Simulation summary

Compound & Space group & System & Functional & Remark & Computed electronic band gap [eV] & lab value \\
\hline
trigonal Cd$_2$SSe & P3m1 & at a pressure of 1.5 GPa & r²SCAN & - & 1.26 & - \\
orthorhombic Ba$_2$TiPbO$_6$ & Amm2 & uniaxial strain ∥ [100]: -3% & r²SCAN+rVV10 & - & 1.46 & - \\
tetragonal Tl$_2$SnGeCl$_6$ & P4/mmm & - & AM05 & - & 0.00 & - \\
bcc Ta & - & uniaxially strained by +2.4% along [110], zero transverse strain & GGA-PBEsol & - & 0.00 & unstrained Ta (Im-3m): band gap 0 eV (a metal, no gap) \\
ZrSn2S6 & C2/m & -2.25% biaxial strain in the (001) plane & rev-vdW-DF2 & - & 0.68 & - \\
monoclinic LiAgGeS$_3$ & P2$_1$ & - & HSE03 & - & 2.40 & - \\
Cd3PbSe4 & Amm2 & - & GGA-PBEsol & doubtful: the gap is so narrow that the bands may be crossed or inverted & 0.09 & - \\
In2Ge2O7 & Fd-3m & at 6 GPa & HSE06@PBE & - & 3.30 & In2Ge2O7 (C2/m) at ambient pressure: band gap 4.43 eV \\
monoclinic RbAlPBr & Cc & - & HSE & - & 2.90 & - \\
rock-salt SrTe & Fm-3m & - & rSCAN & - & 2.14 & smallest direct gap 3.6 eV (optical spectroscopy) \\
rhombohedral Ga$_2$AlInO$_6$ & R3 & (0001) in-plane biaxial strain of -2% & HSE06@PBE & - & 4.29 & - \\
fluorite-type NiSi$_2$ & - & (110) in-plane biaxial strain of -0.8% & r²SCAN & - & 0.00 & - \\
trigonal TaNbMo$_2$P$_4$ & P3m1 & +1.8% [1$\bar{1}$00]/[0001] shear strain & GGA-PBE & - & 0.00 & - \\
cubic SnPb$_3$Ge$_4$ & P$\bar{4}$3m & - & GGA-PBEsol & - & 0.00 & - \\
monoclinic Sr$_2$Sn$_2$As$_3$Cl$_3$ & Cm & - & optB88-vdW & - & 0.00 & - \\
cubic SrTiO$_3$ & Pm$\bar{3}$m & (001) in-plane biaxial strain of +0.5% & r²SCAN & - & 2.30 & unstrained SrTiO3 (Pm-3m): band gap 3.2 eV (bulk) \\
SnCl$_2$ & - & nanosheet & HSE06@PBE & - & 3.24 & - \\
monoclinic SnGeSi$_2$O$_8$ & C2 & uniaxial strain ∥ [100]: -1.6% & GGA-PBEsol & - & 3.37 & - \\
rhombohedral Si$_3$GeO$_8$ & R$\bar{3}$ & (0001) in-plane biaxial strain of +3% & HSE06@PBE & - & 3.65 & - \\
4H-SiC & P6$_3$mc & at a pressure of 3 GPa & GW (G0W0@PBE) & - & 3.08 & SiC (4H, P63mc) at ambient pressure: band gap 3.25 eV (indirect) \\
orthorhombic Ge$_2$NI & Pmn2$_1$ & - & HSE06@PBE & - & 1.23 & - \\
ZrTiO4 & Cmmm & -2.4% biaxial strain in the (100) plane, other dimensions held & r²SCAN & - & 2.65 & unstrained ZrTiO4 (alloy, Pbcn): band gap 3.65 eV (diffuse reflectance at room temperature) \\
tetragonal Cs$_2$AgInI$_6$ & P4/mmm & - & GGA-PBEsol & - & 0.00 & - \\
monoclinic HfTa$_2$Nb$_4$N$_7$ & Cm & (001) in-plane biaxial strain of -0.5% & GGA-PBE & - & 0.00 & - \\